rhombohedral Al₂CuAg (R3m), copper-site gold (AuCu), 25% Au
functional: DFT (r2SCAN)
density of states within about 0.4 eV of the Fermi level: 0.287 states/eV per atom

trigonal HfSSe (P3m1), free-standing 2D crystal, 2 layers
functional: DFT (LDA)
remark: doubtful
ionization energy: 6.10 eV

Li2AuGa (F-43m), (110) surface, 8.7 Å film
functional: PBE+rVV10L
remark: doubtful: it includes the strain energy of another functional's geometry
surface energy: 0.96 J/m²

Cu₆Ni, (001) surface slab, about 8 Å thick ({311} on the underlying cubic axes), with Ru for the outermost Cu
functional: DFT (LDA)
density of states within about 0.2 eV of the Fermi level: 1.483 states/eV per atom
spin polarisation near the Fermi level: -6.26 %
largest spin moment on one atom: 0.142 μB

rhombohedral Al₂B₃N₅ (R3m), aluminum-site lead (PbAl) (site 2 of 2), 1 in 8
functional: DFT (LDA)
net spin moment of the cell: 0.970 μB
largest spin moment on one atom: 0.238 μB

orthorhombic Al₂Ga₄P₃N₃ (C222)
functional: DFT (r2SCAN)
electron effective mass: 0.19 electron masses

CuLaO₂, (112̄0) surface slab, about 8 Å thick, with Al for the outermost La
functional: HSEsol
ionization energy: 6.36 eV

rhombohedral magnesium indium selenide (MgIn₂Se₄) (R3̄m), free-standing 2D crystal, 1 layer
functional: vdW-DF-cx
cleavage energy: 0.29 J/m²

TiVAl2O6 (R-3), neutral Al-on-V antisite, 40-atom cell
functional: DFT (PBEsol)
net spin moment of the cell: 10 μB
largest spin moment on one atom: 2.158 μB

orthorhombic ReW₂ (001) (Fmmm), 6.6 Å film
functional: DFT (LDA)
work function: 5.12 eV

monoclinic Pd₃Ni₅Si₂Ge₆ (Pm)
functional: PET-OMat-S (machine-learned potential)
formation energy: -0.35 eV per atom

rocksalt zinc oxide
functional: DFT (PBEsol)
bulk modulus: 184 GPa
experiment: bulk modulus = 191 GPa (powder, 300 K, X-ray P-V-T Birch-Murnaghan fit)